First-principles data

Task: estimate the optB86b-vdW result for orthorhombic Ti3N3IF2 (Pmmm).
Answer: D_calc 4.36 g/cm³, formation energy with respect to competing phases 142 meV atom⁻¹ and N(E_F) 0.23 per eV per atom

Q: What does GGA-PBEsol give for orthorhombic Ba2PtCuP2 (Pmm2)?
A: The D_calc is 7.20 g/cm³ and the N(E_F) is 0.20 per eV per atom.

Task: estimate the r2SCAN with spin-orbit coupling result for rhombohedral Bi2Po2Se (R-3m).
Answer: signed inversion gap at the r2SCAN level (positive if normal, negative if inverted) -1.16 eV

Q: What does r2SCAN+D4 give for monoclinic AsTeI (P21/m)?
A: The volume per atom is 33 Å^3/atom.

Task: estimate the r2SCAN+rVV10 result for MgHg2Cl2 (P-3m1).
Answer: theoretical smallest direct gap 1.98 eV

Q: What does r2SCAN+D4 give for alpha-Hg (R-3m) (no spin)?
A: The theoretical band-gap energy is 0.0 eV.
In the lab, Hg (solid, R-3m) shows a band gap of 0 eV (a metal, no gap).

Q: What does r2SCAN+rVV10 give for rhombohedral Sr2AsCl (R-3m)?
A: The magnetic moment is 0.0 μB/atom.

Q: What does r2SCAN+rVV10 give for orthorhombic PdSiSe (Pca21)?
A: The frequency of the lowest-lying optical mode is 113 cm⁻¹ and the maximum zone-center phonon frequency with LO-TO splitting is 413 cm⁻¹.

Q: What does r2SCAN, of the electrons alone, at long wavelengths give for rhombohedral SrBi2S4 (R-3m)?
A: The refractive index is 2.816 and the double refraction is 0.664.

Q: What does r2SCAN+rVV10 give for monoclinic BaPt2Bi2 (P21/m)?
A: The volume per atom is 26 Å^3/atom.

Task: estimate the HSE result for tetragonal BaPb3Ti4O12 (I4mm).
Answer: volume per atom 14 Å^3/atom

Q: What does r²SCAN give for orthorhombic Ca2HfNF5 (Imm2)?
A: The magnetic moment is 0.0 μB/atom.

Task: estimate the r²SCAN result for hexagonal Y(OH)3.
Answer: D_calc 3.85 g/cm³, formation energy with respect to competing phases -19 meV atom⁻¹ and crystal binding energy relative to isolated atoms 4.91 eV atom⁻¹
In the lab, Y(OH)3 (P63/m) shows a density of 3.9 g/cm³.

Task: estimate the r2SCAN, of the electrons alone, at long wavelengths result for monoclinic Bi(BF4)F2 (P21).
Answer: double refraction 0.065 and refractive index 1.601

Q: What does HSE give for tetragonal FrLaO2 (I-42d)?
A: The theoretical smallest direct gap is 3.40 eV.

Q: What does r2SCAN, for the best-conducting or the mean polarisation give for cubic CaPt (Pm-3m)?
A: The lowest plasmon resonance energy (max-conductivity or avg. polarization) is 10.61 eV.

Q: What does r2SCAN+rVV10 give for tetragonal Na6H2TeS (P4/mmm)?
A: The D_calc is 2.67 g/cm³, the formation energy with respect to competing phases is 34 meV atom⁻¹ and the crystal binding energy relative to isolated atoms is 2.51 eV atom⁻¹.

Task: estimate the r²SCAN result for monoclinic Ti3Rh5 (P21/m).
Answer: D_calc 9.50 g/cm³, formation energy with respect to competing phases 12 meV atom⁻¹, crystal binding energy relative to isolated atoms 5.98 eV atom⁻¹ and N(E_F) 0.52 per eV per atom

Q: What does strained cells' stresses (r2SCAN+rVV10) give for MoSe2 (P63/mmc)?
A: The longitudinal elastic modulus (AMSET input) is 96 GPa.

Q: What does optB86b-vdW give for 3R-TaS2?
A: The formation enthalpy is -1.1 eV atom⁻¹.
Experimentally, TaS2 (hexagonal) has a formation enthalpy of -354 kJ/mol (298 K).

Q: What does GGA-PBEsol give for cubic NaPd2H (Fd-3m)?
A: The formation enthalpy is -0.2 eV atom⁻¹.

Task: estimate the HSE result for orthorhombic ordered K0.525Na0.475Cl (Imm2).
Answer: theoretical band-gap energy 6.3 eV

Task: estimate the r²SCAN result for Heusler Au2ZrIn.
Answer: volume per atom 19 Å^3/atom
Experimentally, it has a volume of 19.05 Å³/atom (diffraction).

Q: What does r²SCAN give for monoclinic Pt2PbBi3 (Pm)?
A: The formation enthalpy is -0.3 eV atom⁻¹.